First-principles data

Compound & Symmetry & Case & Theory & Remark & Result & expt. \\
\hline
CaMn2As2 & P-3m1, #164 & - & DFT (PBE) & - & mean atomic volume 20.9 A^3/atom & - \\
BaCaHf2O6 & Pmm2, #25 & at 6 GPa & HSE06@PBE & - & calculated energy band gap 5.64 eV & - \\
calcite-type ScBO3 & - & - & DFT (LDA) & - & calculated energy band gap 4.03 eV & - \\
RbLuAsI & R3m & at 4 GPa & revPBE & - & mean atomic volume 32.1 A^3/atom & - \\
Fe3O5 & Amm2 & +4.5% shear strain between [010] and [100] & DFT (PBE) & doubtful & DOS near EF (about ±0.4 eV) 0.727 states/eV per atom & - \\
TiFe & Pm-3m, #221 & - & MACE-MPA-0 (machine-learned potential) & - & G_VRH 102.5 GPa; E_Hill 257.3 GPa; elastic stiffness coefficient c11 341.0 GPa; elastic stiffness coefficient c12 92.04 GPa; elastic stiffness coefficient c44 89.99 GPa & C11 = 310 GPa (B2 (CsCl type), ultrasonic resonance and velocity), C12 = 86 GPa (B2 (CsCl type), ultrasonic resonance and velocity), C44 = 74.9 GPa (B2 (CsCl type), ultrasonic resonance and velocity) \\
CsLaMoO5 & P4/nmm, #129 & - & DFT (PBE) & doubtful & hole effective mass (harmonic mean over directions) 2.834 mₑ & - \\
MgZnO2 & P3m1, #156 & +3% biaxial strain parallel to (11-20), zero out-of-plane strain & DFT (PBEsol) & - & εs 8.5 & - \\
zinc-blende SiGe & F-43m, #216 & - & hybrid DFT (HSE06) & - & calculated energy band gap 1.19 eV & Si0.5Ge0.5 (alloy, amorphous): optical gap = 1.45 eV (film, hydrogenated a-Si,Ge:H, about 50 at.% Ge, glow discharge, Tauc plot) \\
Al4As3Sb & Cm, #8 & (010)-plane biaxial strain: -0.5% & DFT (PBE) & - & mean atomic volume 24.9 A^3/atom & - \\
Ga3YN4 & P3m1 & - & DFT (PBEsol) & - & ρ_calc 5.717 g/cm^3; mean nearest-neighbour (NN) spacing 1.978 Å; unit cell dimension a 3.308 Å; lattice parameter c 10.86 Å; ⟨dNN⟩ (Y site, 4-fold coordination) 2.172 Å & - \\
Mg5Zn3O8 & R3m, #160 & (0001)-plane biaxial strain: -2.25% & DFT (PBEsol) & - & mean atomic volume 9.2 A^3/atom & - \\
TaMoN & P4/nmm, #129 & - & DFT (PBEsol) & - & mean atomic volume 12.2 A^3/atom & volume = 12.34 Å³/atom (diffraction) \\
In4GaAlN6 & Cm & - & DFT (r2SCAN) & - & calculated energy band gap 0.76 eV & - \\
Pb2HfTiO6 & P4mm, #99 & - & SevenNet-0 (machine-learned potential) & - & G_VRH 42.98 GPa; E_Hill 112.7 GPa; energy difference ΔE with respect to the Pmm2 phase -6.82 meV/atom; Poisson's ratio (Hill) 0.311; aggregate compressional wave velocity VP 4.221 km s⁻¹; vt (polycrystal) 2.208 km s⁻¹ & - \\
SbAlPAs & P3m1, #156 & - & PET-OMAD-S (machine-learned potential) & - & lowest Γ-point phonon frequency excluding acoustic modes (imaginary reported as negative) 48.93 1/cm & - \\
VNbO4 & P-4m2, #115 & in the unit cell of LuNbO4 & DFT (PBEsol) & - & total magnetic moment per atom 0.33 μB per atom & - \\
Ba2TiSnO6 & Pmm2, #25 & (001)-plane biaxial strain: -0.75% & MACE-MPA-0 (machine-learned potential) & - & energy relative to the unstrained structure 1.408 meV/atom; average in-plane stress (σxx + σyy)/2 (tensile > 0) -2.185 GPa & - \\
Pb2ZrSnO6 & Pmm2, #25 & - & DFT (PBEsol) & - & hole effective mass (harmonic mean over directions) 0.629 mₑ & - \\
NaCoGe3O8 & Pc, #7 & - & PBE+U & - & enthalpy of formation -1.94 eV/atom & - \\
NiAs-type NiBi & P63/mmc, #194 & - & optB88-vdW & - & mean atomic volume 19.9 A^3/atom & - \\
NaBH4 & P42/nmc, #137 & initially P42/nmc & HSE06@PBE & - & calculated smallest direct gap 7.469 eV & - \\
MgCd2STe2 & Imm2, #44 & - & DFT (LDA) & - & lowest Γ-point phonon frequency excluding acoustic modes (imaginary reported as negative) 17.12 1/cm & - \\
YMn3Nb3Ge6 & P6mm, #183 & (0001)-plane biaxial strain: +1.6% & DFT (r2SCAN) & - & total magnetic moment per atom 0.64 μB per atom & - \\
Nb6V3Ni3C2 & Imm2, #44 & - & DFT (PBE) & - & mean atomic volume 13.9 A^3/atom & - \\
TaGeSi & I4mm, #107 & - & MACE-MPA-0 (machine-learned potential) & without LO-TO splitting & ω_max(Γ) 258 1/cm & - \\
rutile SnO2 & - & at 8 GPa & rigid-ion Morse (force field) & - & lowest Γ-point phonon frequency excluding acoustic modes (imaginary reported as negative) 148.9 1/cm & - \\
MoCu5 & R-3c, #167 & (0001)-plane biaxial strain: +3% & DFT (LDA) & - & calculated energy band gap 0.00 eV & - \\
H2TaNbO6 & C2/c, #15 & - & DFT (PBE) & - & enthalpy of formation -2.21 eV/atom & - \\
KNaAl2Te4 & I422, #97 & - & vdW-DF-cx & - & enthalpy of formation -0.78 eV/atom & - \\
HfTiO4 & Pc & -1.5% biaxial strain in the (010) plane, other dimensions held & DFT (PBEsol) & - & mean nearest-neighbour (NN) spacing 1.900 Å; distance from titanium to the closest atom in its first coordination shell 1.823 Å; maximum distance from Ti to its first-shell neighbors 2.159 Å & - \\
ZrGeO4 & Pmn21, #31 & - & rigid-ion Morse (force field) & - & mean atomic volume 11.1 A^3/atom & ZrGeO4 (I41/a): volume = 10.41 Å³/atom (diffraction) \\